| Compound | Space group | Theory | V/N [Å^3/atom] | experiment |
|---|---|---|---|---|
| Sc2InY2N5 | R-3m | LAK | 13.3 | - |
| wurtzite CdSe | P63mc | PBE+D3(BJ) | 29.0 | volume = 28.05 Å³/atom (diffraction) |